First-principles data

formula & space group & experiment & functional & remark & bulk modulus [GPa] \\
\hline
PdCoSi$_4$ & P4/mmm & - & PET-OMat-S (machine-learned potential) & - & 132 \\
rock-salt chromium mononitride & Fm$\bar{3}$m & bulk modulus = 257 GPa (powder, 300 K, synchrotron X-ray diffraction in a large-volume press) & PBEsol & not the ground state & 192 \\
In$_4$PN$_3$ & P$\bar{4}$3m & - & r²SCAN+SOC & - & 114 \\
MgAgAs-type LuAuSn & - & - & r2SCAN & - & 96 \\
fcc copper & - & bulk modulus = 139 GPa (extrapolated to 0 K) & PBE & - & 135 \\
Cd$_3$NSb & Pmmm & - & PET-OMAD-S (machine-learned potential) & - & 62 \\
BaPdO$_2$ & P4/mmm & - & PBE & - & 96 \\
IrCuAl6 & P-6m2 & - & PET-MAD-S 1.6 (machine-learned potential) & - & 119 \\
Mg$_5$ZnS$_6$ & Cmmm & - & PBE & - & 76 \\
Ga2PAs & R3m & - & PBE & - & 68 \\
Cs$_5$RbCl$_6$ & P2/m & - & WC & - & 21 \\
fcc tin & - & Sn (I41/amd): bulk modulus = 52 GPa (commercial purity) & PBE+D3(BJ) & - & 51 \\